{"formula": "fluorite-type LaH2", "sg": "Fm-3m, No. 225", "xc": "DFT-LDA", "volume [Å³ per atom]": 14, "measured": "volume = 15.17 Å³/atom (diffraction)"}